Calculated properties

Crystal & Space group & System & Method & Calculated band gap [eV] & experimental value \\
\hline
Sc2InGaN4 & R3m, #160 & - & vdW-DF3-opt1 & 0.96 & - \\
germanium(IV) fluoride (GeF4) & I-43m, #217 & at 2 GPa & HSE06+D3 & 7.92 & - \\
wurtzite-stannite MgCu2SiS4 & - & +1% biaxial strain in the (001) plane & r²SCAN+D4 & 2.15 & unstrained MgCu2SiS4 (orthorhombic, Pmn21): band gap = 3.2 eV \\
CdHgZn2Se4 & Cm, #8 & +2% uniaxial strain along [100], other dimensions held & B1WC & 1.13 & - \\
InS & R-3m & -3% biaxial strain in the (0001) plane, other dimensions held & TASK & 2.34 & unstrained InS (β, orthorhombic, Pnnm): band gap = 2.07 eV (indirect) \\
LaIrZn & P-6m2 & +1.6% uniaxial strain along [1-100] & rev-vdW-DF2 & 0.00 & - \\
RbCrF6 & R-3 & -3.6% biaxial strain in the (0001) plane & hybrid DFT (HSE06) & 2.88 & - \\
AuCuAl2Se4 & I-4, #82 & +3.38% shear strain between [100] and [001] & SCAN & 0.91 & - \\
InSnIBr2 & C2/m, #12 & - & hybrid DFT (HSE06) & 2.23 & - \\
CuIn3Sb2Te2 & P-4m2, #115 & -2% uniaxial strain along [100] & BEEF-vdW & 0.00 & - \\
Ni2AuAl & P4/mmm, #123 & - & SCAN & 0.00 & - \\
In2Ga3AsBi4 & R3m, #160 & on the lattice of In2Ga3AsSb4 & hybrid DFT (HSE06) & 0.00 & - \\
Mg3Zn2Te5 & I-4m2, #119 & - & r²SCAN+D3(BJ) & 2.24 & - \\
InSnSb & P6_3mc, #186 & +1.2% uniaxial strain along [0001] & hybrid DFT (HSE06) & 0.00 & - \\
VMoCu2Al2 & P4mm, #99 & - & hybrid DFT (HSE06) & 0.00 & - \\
HfZr2PbO8 & I-42m, #121 & - & r²SCANh & 3.42 & - \\
LiTiNO & Pmmn & - & DD-PBE0 & 1.86 & - \\
TiIrSb & F-43m, #216 & on the lattice of TiIrBi & DSH & 1.57 & unstrained TiIrSb (F-43m): optical gap = 2.4 eV (diffuse reflectance) \\
La3Y3Zn3AlGa2 & Imm2 & - & r²SCAN+SOC & 0.00 & - \\
ScGe2SbSe5 & P3m1, #156 & - & HSE12s & 0.00 & - \\
Cs2PoBr6 & Fm-3m, #225 & - & hybrid DFT (HSE06) & 3.29 & - \\
magnesium cyanamide (MgCN2) & P6_3/mmc, #194 & - & r²SCAN50 & 7.90 & - \\
InVO4 & I41/a & - & GW (G0W0@r²SCAN) & 3.22 & - \\
YAl3O6 & R3 & - & hybrid DFT (HSE06) & 6.93 & - \\
CdAl2SeTe3 & P1, #1 & - & DFT (r2SCAN) & 2.17 & - \\
pyrite-type platinum pernitride & - & - & hybrid DFT (HSE06) & 2.45 & - \\
Ag2POF5 & Imm2, #44 & on the lattice of Ag2AsOF5 & evGW0@r²SCAN & 5.61 & - \\
Ba4SbTe2Br & I4/mmm, #139 & - & DFT (r2SCAN) & 0.94 & - \\
Rh2CuAl & P4/mmm, #123 & - & HISS & 0.00 & - \\
VCuAl & I4mm, #107 & - & DFT (PBEsol) & 0.00 & - \\
ScTaIr2 & Pm, #6 & - & DFT (r2SCAN) & 0.00 & - \\
HfMoTi2N4 & Pmmm, #47 & on the lattice of HfZrTi2N4 & hybrid DFT (HSE06) & 0.00 & - \\